* RhCaO₆I [P312]: DFT (PBEsol) static ε_r 11.0
* Rh2SbAsSe2 [P21]: DFT (PBEsol) (remark: doubtful) static ε_r 28.5
* ZrSrO₂Se [P4mm]: DFT (PBEsol) static ε_r 15.5
* Sc₂SrBaTe₆ [Cm]: DFT (PBEsol) (remark: doubtful) static ε_r 19.5
* PtLi₂O₃ [C2/m]: r²SCAN+D3(BJ) static ε_r 16.0
* BiCa₄Te₂I [I4/mmm]: DFT (PBEsol) (remark: doubtful) static ε_r 13.9
* Ba6Se3TeS2 [C2/m], -1% biaxial strain in the (001) plane: DFT (PBEsol) static ε_r 14.8
* Y₂SH₄ [R3̄m]: r2SCAN meta-GGA static ε_r 16.1
* InBi₂ScO₆ [R3]: DFT (PBEsol) static ε_r 38.2
* ZrHfGe₂O₈ [Cm], at p = 5 GPa: r2SCAN meta-GGA static ε_r 11.7
* GaS [Pnnm]: r2SCAN meta-GGA static ε_r 10.2 [measured: GaS (P63/mmc): static permittivity 8.63 (average over crystal directions)]
* GaAcF₆ [R3̄m]: DFT (PBEsol) static ε_r 14.6
* Ba₂H₃Br [P3̄m1], lattice parameters set to Ba₂H₃I values: DFT (PBEsol) static ε_r 12.9
* chalcopyrite-type ZnGeP₂, ε_biax = -1% in the (001) plane: DFT (PBEsol) static ε_r 13.8 [measured: unstrained ZnGeP2 (chalcopyrite, I-42d): static permittivity 11.48]
* BeBa₂N₂ [I4/mmm], uniaxial strain ∥ [100]: -1.5%: DFT (PBEsol) (remark: doubtful) static ε_r 42.6
* K2PdO3 [C2/m]: r²SCAN+D3(BJ)-ATM (remark: doubtful) static ε_r 16.5